DFT results

| formula | symmetry | case | method | remark | formation energy [eV/atom] | measured |
|---|---|---|---|---|---|---|
| Mo3SSe3Te2 | Cm | - | MACE-MPA-0+D3(BJ) (machine-learned potential) | - | -0.58 | - |
| beta-Si3N4 | - | - | SCAN | doubtful: it includes the strain energy of another functional's geometry | -1.34 | formation enthalpy = -828 kJ/mol (powder, 298.15 K, fluorine combustion calorimetry) |
| berndtite (SnS2) | P-3m1 | sheet, 1-layer slab | DFT-LDA | - | -0.48 | - |
| Zn6S2SeTe3 | P3m1 | - | r2SCAN meta-GGA | - | -0.68 | - |
| Pt4S2Se3Te3 | P3m1 | - | r²SCAN+D3(BJ) | - | -0.40 | - |
| ZnCd4S5 | Cm | - | DFT (PBE) | doubtful: it includes the strain energy of another functional's geometry | -0.66 | - |
| HgPBr | Cm | - | PET-OMat-S (machine-learned potential) | doubtful: it includes the strain energy of another functional's geometry | -0.06 | - |
| Ga2In3P3As2 | Imm2 | - | DFT (PBE) | - | -0.27 | - |
| In6AsSb5 | Cm | - | PET-OMat-S (machine-learned potential) | - | -0.13 | - |
| Zr4C3N | R-3m | - | DFT-LDA | doubtful: it includes the strain energy of another functional's geometry | -1.28 | - |
| SiGe | Pmm2 | - | rVV10 | doubtful: it includes the strain energy of another functional's geometry | 0.04 | - |
| InBP2 | R3m | - | DFT (PBEsol) | doubtful: it includes the strain energy of another functional's geometry | 0.14 | - |
| SnCuNi2 | Ama2 | - | SevenNet-0 (machine-learned potential) | - | -0.15 | - |
| Ni2SSe | P-6m2 | - | PET-OMat-S (machine-learned potential) | - | -0.24 | - |
| AuCu3-type Pd3La | - | - | DFT (PBE) | - | -0.79 | - |
| Zr2N | P42/mnm | - | DFT (PBEsol) | - | -1.41 | - |
| Mo3WSeTe7 | Pm | - | PBE+D3(BJ) | - | -0.24 | - |
| HgZn4Te5 | R3m | - | MACE-MPA-0+D3(BJ) (machine-learned potential) | - | -0.31 | - |
| hexagonal La2O3 | P-3m1 | - | PBE+D3(BJ) | doubtful: it includes the strain energy of another functional's geometry | -3.47 | formation enthalpy = -1790 kJ/mol, or -3.72 eV/atom (A-type hexagonal, 298 K) |
| Ga4SSe3 | Cm | - | PBE+D3(BJ) | - | -0.59 | - |
| Cu5Ni2 | C2/m | - | DFT (PBEsol) | - | 0.01 | - |
| TiZrHf2Sr4O12 | P4/m | - | DFT (PBE) | doubtful: it includes the strain energy of another functional's geometry | -3.24 | - |
| SnGeO4 | P2 | - | SevenNet-0 (machine-learned potential) | - | -1.50 | - |
| HfGe2N4 | Fd-3m | - | DFT (PBE) | - | -0.32 | - |
| MoSeTe | P6_3mc | - | MS2 | doubtful: it includes the strain energy of another functional's geometry | -0.48 | - |
| Al3P2As | Pmn2_1 | - | PET-OMAD-S (machine-learned potential) | - | -0.52 | - |
| Tl2AlInSe4 | I-42m | - | rev-vdW-DF2 | doubtful: it includes the strain energy of another functional's geometry | -0.63 | - |
| GeSi5 | Imm2 | - | r2SCAN meta-GGA | doubtful: it includes the strain energy of another functional's geometry | 0.01 | - |
| Ni3Ru | Pmmn | - | DFT-LDA | doubtful: it includes the strain energy of another functional's geometry | 0.11 | - |
| MoNbS4 | Cm | sheet, 1-layer slab | PBE+D3(BJ) | - | -0.97 | - |
| HfZrCoNi3Si4 | P2 | - | SevenNet-l3i5 (machine-learned potential) | - | -0.80 | - |
| ZnMg4O5 | C2/m | - | MACE-MPA-0+D3(BJ) (machine-learned potential) | - | -2.68 | - |